Calculated properties

Compound	Space group	System	Method	Result	experiment
ordered MoAs0.75P0.25	C2	-	LDA	minimum first-shell distance around Mo 2.452 Å; longest Mo bond length in the first coordination shell 2.551 Å	-
BiSbS3	-	freestanding sheet	PBEsol	calculated band gap 0.77 eV	-
SnC3	Imm2	-	PBEsol	atomic volume 10.5 Å^3/atom	-
delta-vanadium(III) nitride	-	-	revPBE	average vF 4.312 10⁵ m/s	-
YAlO3	R-3c	+1% biaxial strain in the (0001) plane	PW91	atomic volume 10.5 Å^3/atom	unstrained YAlO3 (P63/mmc): volume = 12.34 Å³/atom (diffraction)
WSnS2Te2	Imm2	+0.5% biaxial strain in the (100) plane	PBEsol	longest Sn bond length in the first coordination shell 3.099 Å; out-of-plane strain ε⊥ for the (100) orientation -0.175 %	-
Li2TaNbO6	R-3	+2.4% [0001] uniaxial strain	MACE-MPA-0 (machine-learned potential)	atomic volume 11.1 Å^3/atom	-
cubic Li3Bi	Fm-3m	-	revPBE	wavenumber of the lowest-lying optical phonon at the Brillouin zone centre (negative if imaginary) 149.2 1/cm	-